Calculated properties

MnWBr4 in C2 / r2SCAN+U+rVV10 / volume per atom 29.4 Å³/atom
elpasolite-type K2LiFeF6 / r2SCAN+U / volume per atom 12.7 Å³/atom
TlAuSe3 in C2/c / vdW-DF3-opt2 / volume per atom 26.8 Å³/atom
KEuFe4As4 in P4/mmm / r2SCAN meta-GGA / volume per atom 20.3 Å³/atom
CsH in P63/mmc / r2SCAN+rVV10 / volume per atom 30.1 Å³/atom [observed: CsH (Fm-3m): volume 32.40 Å³/atom (diffraction)]
CuNi4O8 in C2/m / r2SCAN+U / volume per atom 10.2 Å³/atom
BaWON2 in Pc / r2SCAN meta-GGA / volume per atom 14.4 Å³/atom
CsSiIO6 in P312 / r2SCAN+rVV10 / volume per atom 15.6 Å³/atom